According to PET-OMat-S+D3(BJ) (machine-learned potential), trigonal HgZn3S4 in P3m1, No. 156 has a lowest optical-branch frequency at the BZ center (negative for an imaginary mode) of 31.05 1/cm.
At the PBEsol level, cubic Te (tellurium) in Pm-3m, No. 221 ((001) biaxial strain, ε = -3.6%) (remark: doubtful) shows a N(EF) of 0.532 states/eV per atom, a Fermi velocity averaged over the Fermi surface of 15.70 10⁵ m/s and an energy relative to the unstrained structure of 32.08 meV per atom.
According to PBEsol, monoclinic W3MoSi8 in C2/m, No. 12 has a lattice parameter a of 12.39 angstrom, a lattice constant b of 3.201 angstrom, a c of 8.450 angstrom, a ρ of 9.035 g/cm3, an average nearest-neighbor distance of 2.593 angstrom and an interaxial angle β in the conventional cell of 106.9 degrees.
According to MACE-MPA-0 (machine-learned potential), tetragonal Ga5AsSb4 in I-4m2, No. 119 (+2% biaxial (110) strain at constant perpendicular cell length) has an energy relative to the unstrained structure of 7.532 meV per atom and a direction-averaged in-plane stress σip (positive for tension) of 2.029 GPa.
According to PBE, trigonal TiWMo2S8 in P3m1, No. 156 (remark: doubtful: it includes the strain energy of another functional's geometry) has a formation energy per atom of -0.92 eV per atom.
According to LDA, rock-salt GaN in Fm-3m has a modulus of rigidity (Hill average) of 177.0 GPa, a polycrystalline Young's modulus (Hill) of 431.1 GPa, a C11 of 411.8 GPa, a C12 of 175.9 GPa and a C44 of 232.5 GPa. In the lab, GaN (P63mc) shows a shear modulus of 123 GPa (isotropic average of measured elastic constants) and a Young's modulus of 290 GPa.
At the PBE+D3(BJ) level, Hf3ZrS4Se4 in P3m1 (+1.6% biaxial strain in the (0001) plane) shows an electron effective mass m* of 0.58 mₑ.
According to PBE, cubic MnSe (manganese selenide) in Fm-3m, No. 225 (remark: not the ground state) has a cell volume per atom of 19.6 Å³ per atom. Measurements on MnSe (Fm-3m) find a volume of 20.66 Å³/atom (diffraction).
At the PBE level, tetragonal SrPbSn2O6 in I-42m, No. 121 shows a formation energy per atom of -1.80 eV per atom.
At the SevenNet-0 (machine-learned potential) level, MgCo6Ge6 in P6/mmm (+0.5% biaxial strain in the (10-10) plane) shows an energy relative to the unstrained structure of 0.509 meV per atom and a direction-averaged in-plane stress σip (positive for tension) of 1.231 GPa.
According to PBE, monoclinic AlB5P6 in Cm, No. 8 (ε_[100] = -0.8%, uniaxial) has an electron effective mass m* of 0.32 mₑ.
According to HSE06@PBE, KCdCO3F in P-6m2 has a calculated band gap of 3.76 eV. In experiments on KCdCO3F (P-6m2), the optical gap is 5.46 eV (powder, UV-vis diffuse reflectance).
At the HSE06@PBE level, monoclinic BaNCSCl in P21/m, No. 11 (+3% strain along the [010] axis, no transverse cell relaxation) shows a calculated band gap of 5.36 eV.
According to r2SCAN+D4, a sheet of InGaSSe (remark: doubtful) has a conduction band minimum below the vacuum level of 4.26 eV.
At the r2SCAN level, trigonal ThSn2O6 in P-31m, No. 162 (remark: doubtful) shows a hole effective mass (harmonic mean over directions) of 1.824 mₑ.
According to PBE, cristobalite-like boron phosphate ((001) biaxial strain, ε = -3%) has a cell volume per atom of 10.5 Å³ per atom. As measured, unstrained BPO4 (I-4) has a volume of 10.38 Å³/atom (diffraction).